Computed values

ScRhPt2 in P4/mmm, +1% uniaxial strain along [100] | HSE (remark: without LO-TO splitting) | highest-frequency Γ mode without LO–TO splitting: 244 cm-1
barium platinate (BaPtO3) in #63 | r²SCAN | ρ: 9.204 g/cm^3 | average nearest-neighbor distance: 2.173 Å | lattice parameter a: 3.269 Å | lattice parameter b: 10.83 Å | lattice constant c: 7.756 Å | ⟨d⟩ from the Ba site to its 8 NNs: 2.695 Å
ordered Cd0.8Zn0.2Te in #160 | Stillinger-Weber (force field) | mean atomic volume: 32.7 A^3/atom
LaPrPt10 in #71 | GGA-PBEsol | mean atomic volume: 18.1 A^3/atom
CuAl2-type AgIn2, -1% biaxial strain in the (001) plane | HSE (remark: doubtful: the k-mesh, or the interpolation on it, may be too coarse) | strain-induced change in total energy: 0.827 meV per atom
Zn2Hg4Se3S3 in P1 | r²SCAN (remark: without LO-TO splitting) | highest-frequency Γ mode without LO–TO splitting: 304 cm-1
InHgBi2P2 in #6 | GGA-PBEsol (remark: without LO-TO splitting) | highest-frequency Γ mode without LO–TO splitting: 231 cm-1
Mg5PdIn in #123 | PET-OMat-S (machine-learned potential) | single-crystal elastic constant C44: 30.65 GPa | ν_VRH: 0.304 | speed of sound (longitudinal, polycrystalline): 4.578 km s⁻¹ | S-wave velocity of the polycrystalline material: 2.430 km s⁻¹ | θD^el: 289.9 K
Pd3HfSe5 in #146 | r²SCAN | single-crystal elastic constant C33: 85.95 GPa | single-crystal elastic constant C44: 44.38 GPa | ν_VRH: 0.341 | speed of sound (longitudinal, polycrystalline): 3.863 km s⁻¹ | S-wave velocity of the polycrystalline material: 1.899 km s⁻¹ | θD^el: 234.4 K
MgCu2-type BaPd2 | r²SCAN | DOS near EF (about ±0.2 eV): 0.257 states/eV per atom | direction-averaged Drude plasma frequency: 1.970 eV | direction-averaged resistivity scaling figure of merit (ρ0λ): 56.78 10⁻¹⁶ Ω m²
La2FeAlO6 in #87 | HSE (remark: not the ground state) | lowest zone-center optical phonon frequency (negative if imaginary): -83.07 cm-1
Pb2CdS2Se in Cm | LC-ωPBE+SOC | computed lowest direct band-gap energy E_dir: 4.962 eV
HfNi2Si2 in #139, +2% uniaxial strain along [001] | revTPSS | mean atomic volume: 13.2 A^3/atom
NbPtMo2Se8 in #25 | r²SCAN | DOS near EF (about ±0.4 eV): 0.532 states/eV per atom
ZrCu2In in Fm-3m | PET-OMAD-S (machine-learned potential) | mean atomic volume: 15.9 A^3/atom [experiment: volume 16.15 Å³/atom (diffraction)]
Pt2IrAg in Pmmm | WC | DOS near EF (about ±0.2 eV): 1.292 states/eV per atom | avg. Fermi velocity vF: 2.622 10⁵ m/s
Fe3Si in I4/mmm | HSE12s (remark: doubtful: it relaxed to a cell whose proportions differ from the given one's by over 8%) | magnetic moment: 2.20 Bohr magnetons per atom [experiment: Fe3Si (Fm-3m): saturation moment per atom 1.2 μB (saturation magnetization)]
Ca2In3GaTe8 in Pm | optPBE-vdW | mean atomic volume: 34.7 A^3/atom
calcium metaborate (CaB2O4) in #66 | SevenNet-0 (machine-learned potential) | lowest zone-center optical phonon frequency (negative if imaginary): 112.8 cm-1
magnesium telluride (MgTe) in #216 | GLLB-SC | computed band gap Eg: 4.48 eV [experiment: band gap 3.6 eV]
Sc2Ni2Ga in #71 | vdW-DF2 | formation energy: -0.59 eV/atom
FeTl3 in P42/mnm | HSE | computed band gap Eg: 0.00 eV
BaRu2BP in #107 | DFT-LDA | DOS near EF (about ±0.2 eV): 0.245 states/eV per atom
Hf2GaO in Cm | r²SCAN | DOS near EF (about ±0.4 eV): 0.605 states/eV per atom
Ca2PdCu in #225 | HSE | computed band gap Eg: 0.00 eV
CaCu4Tl in #216 | HSE | bulk modulus: 76 GPa
HgTl2PbBr4 in #12 | optB88-vdW | formation energy: -1.03 eV/atom
Ti3Nb3Pt2 in Pmm2 | DFT-LDA | DOS near EF (about ±0.2 eV): 0.683 states/eV per atom
LaOs2Al2B in #123 | r²SCAN | mean atomic volume: 16.9 A^3/atom
Mg2Cu3PtZn6 in #44 | SevenNet-l3i5 (machine-learned potential) | largest normal-mode wavenumber at the simulation cell's Brillouin-zone center: 276.9 cm-1 | MgPt2Zn3–MgCu2Zn3 mixing energy (P6/mmm endmembers as reference): -12.20 meV per atom
Mg2ScIn in #123 | HSE | formation energy: -0.29 eV/atom
MgZn2CdSTe3 in Pm | GGA-PBEsol | bulk modulus: 48 GPa